{"formula": "Fe2Zn2Ge", "sg": "P-3m1", "xc": "HSE", "volume [Å³/atom]": 16}
{"formula": "ordered Cd0.75Mg0.25S0.75Te0.25", "sg": "R3m", "xc": "PET-OMAD-S (machine-learned potential)", "volume [Å³/atom]": 26}
{"formula": "ordered BeCdSe0.5Te1.5", "sg": "Amm2", "xc": "HSE", "volume [Å³/atom]": 27}
{"formula": "Y2AlSi2", "sg": "Immm", "observed": "volume = 20.17 Å³/atom (diffraction)", "xc": "GGA-PBEsol", "volume [Å³/atom]": 20}